1. rock-salt SYb: optB88-vdW elastic modulus C33 155 GPa, elastic modulus C44 38.3 GPa, elastic modulus C66 38.3 GPa
2. perovskite LaO3Rh: PBEsol a 5.772 Å, length of lattice vector b 7.828 Å, lattice parameter c 5.425 Å [lab value: a = 3.94 Å (perovskite, only a listed, on the paper's own axes)]
3. monoclinic AsK3Se11Ta2 (#9): HSE06 mean atomic volume 29.7 Å^3/atom [lab value: volume = 27.78 Å³/atom (diffraction)]
4. Heusler GeMnRh2: vdW-DF-cx formation energy from the elements -0.44 eV/atom
5. Ba4Ga4SnSe12 (P-421c): rev-vdW-DF2 formation energy from the elements -1.20 eV/atom
6. cubic GdN (#225): PBE0 magnetization M 3.50 μB per atom [lab value: saturation moment per atom = 3.5 μB]
7. galenobismutite (Bi2PbS4): BEEF-vdW (remark: it relaxed far from the starting structure) bulk modulus K 30 GPa [lab value: bulk modulus = 43.9 GPa (galenobismutite, single crystal, single-crystal X-ray diffraction)]
8. BaIrO3 (Pm-3m): AM05 a 4.005 Å [lab value: a = 4.101 Å (diffraction)]
9. tetragonal Mo2N (#141): OFR2 bulk modulus K 321 GPa [lab value: Mo2N (phase not stated): bulk modulus = 301 GPa]
10. hcp Zr: optB88-vdW longitudinal acoustic velocity (v_L) 4.60 km/s, transverse sound velocity 2.20 km/s, Debye temperature 257 K [lab value: longitudinal speed of sound = 4650 m/s (hexagonal, 298 K), transverse speed of sound = 2.403 km/s (polycrystal, 298 K, ultrasonic), Debye temperature = 290 K (compiled low-temperature limit)]
11. triclinic Ag2KS3Sb (#2): BLYP a 7.084 Å, length of lattice vector b 9.901 Å, lattice parameter c 11.375 Å, lattice angle α 91.95 °, interaxial angle β 92.19 °, γ 89.68 °
12. orthorhombic LuNi (#62): RPBE formation energy from the elements -0.48 eV/atom [lab value: formation enthalpy = -95 kJ/mol (give or take 0.023, by high-temperature direct synthesis calorimetry)]